Simulation summary

compound, space group, system, theory, remark, result, experimental value
PdTeO₃, "P2₁/m, no. 11", (001) in-plane biaxial strain of -0.5%, r²SCAN+rVV10, -, lowest optical phonon at the zone centre (negative if imaginary) 87.25 cm⁻¹, -
FeCu3, P4/mmm, -, GGA-PBEsol, -, elastic constant C33 212.6 GPa; elastic constant C44 93.35 GPa; largest spin moment on one atom 2.721 μB; Poisson's ratio (Hill average) 0.345, -
ScPdCuGe2, I-4m2, -2.4% biaxial strain in the (001) plane, rMS-RPBEl, -, "density of states within about 0.2 eV of the Fermi level 0.357 states/eV per atom; energy relative to the unstrained cell 8.599 meV/atom; mean in-plane stress, positive in tension -3.651 GPa", -
silver aluminum telluride AgAlTe₂, "P3m1, no. 156", -, HSE03, -, computed smallest direct gap 1.004 eV; hole mass (harmonic mean over directions) 0.344 m_e, "AgAlTe2 (chalcopyrite, I-42d): band gap 2.27 eV (direct)"
magnesium cadmium zinc selenide Mg₂CdZn₂Se₅, "I4̄m2, no. 119", -, r²SCAN+D3(BJ), -, hole mass (harmonic mean over directions) 0.414 m_e, -
YTi2N3, I4/mmm, at 4.5 GPa, r²SCAN, -, volume 11.1 Å³ per atom, -
ruthenium palladium nickel germanide RuPd₂NiGe₂, "P4̄m2, no. 115", -, LDA, doubtful: it includes the strain energy of another functional's geometry, formation energy -0.31 eV per atom, -
CsKCd₂SPo₂, "Cm, no. 8", -, GGA-PBEsol, -, volume 35.9 Å³ per atom, -
TiCuAl₂ intermetallic, "P4/mmm, no. 123", -, PET-OMat-S (machine-learned potential), without LO-TO splitting, highest zone-center phonon 365 cm⁻¹, -
TaIr₃ intermetallic, "P6₃/mmc, no. 194", -, SevenNet-0 (machine-learned potential), -, formation energy -0.66 eV per atom, -
CdTl2SiSe4, I-42m, -, r²SCAN, -, computed smallest direct gap 1.170 eV, -
palladium boride Pd₂B, "Pnnm, no. 58", -, r²SCAN+SOC, -, volume 12.7 Å³ per atom, volume 12.47 Å³/atom (diffraction)
LiLu₂O₃H, "Immm, no. 71", -, r²SCAN, -, electron effective mass 0.44 electron masses, -
HfTi2S5Se, P3m1, -, LDA, -, volume 18.9 Å³ per atom, -
zinc nickel gold nitride ZnNi₂AuN, "P4/mmm, no. 123", -, GGA-PBEsol, -, volume 11.5 Å³ per atom, -
Mg₃PtPd₂ intermetallic, "P4/mmm, no. 123", -, r²SCAN, doubtful, density of states within about 0.2 eV of the Fermi level 0.211 states/eV per atom, -
VTiCN, "R3m, no. 160", at p = 5 GPa, AM05, -, volume 8.9 Å³ per atom, -
gold indium antimonide Au₂In₂Sb, "P3̄m1, no. 164", "ε_[112̄0] = -4.5%, uniaxial", MS-B86bl, -, density of states within about 0.2 eV of the Fermi level 0.386 states/eV per atom, -
magnesium chromium oxide MgCrO₂, "P4/mmm, no. 123", -, GGA-PBEsol, not the ground state, density of states within about 0.2 eV of the Fermi level 0.290 states/eV per atom; mean Fermi velocity 4.599 10⁵ m/s; spin polarisation near the Fermi level 45.39 %; shear modulus (Hill average) 82.36 GPa; Young's modulus (Hill average) 207.4 GPa; elastic constant C11 258.1 GPa, -
zirconium copper boride Zr₂CuB₂, "Cmmm, no. 65", -, PET-OMAD-S (machine-learned potential), -, shear modulus (Hill average) 88.22 GPa; Young's modulus (Hill average) 221.8 GPa; Poisson's ratio (Hill average) 0.257; longitudinal speed of sound in a polycrystal 6.256 km/s; transverse speed of sound in a polycrystal 3.577 km/s; elastic Debye temperature 504.7 K, -
TiSnS₃Se, "Pm, no. 6", at p = 2 GPa, HSEsol, -, computed band gap 0.00 eV, -
HfTiNi₄ intermetallic, "F4̄3m, no. 216", -, SCAN, -, density of states within about 0.4 eV of the Fermi level 0.984 states/eV per atom, -
barium sulfide BaS₃, "Aea2, no. 41", -, HSE06, -, lowest optical phonon at the zone centre (negative if imaginary) 38.90 cm⁻¹, -
barium strontium calcium telluride Ba₂SrCaTe₄, "I4/mmm, no. 139", -, DD-r²SCANH, -, computed band gap 2.91 eV, -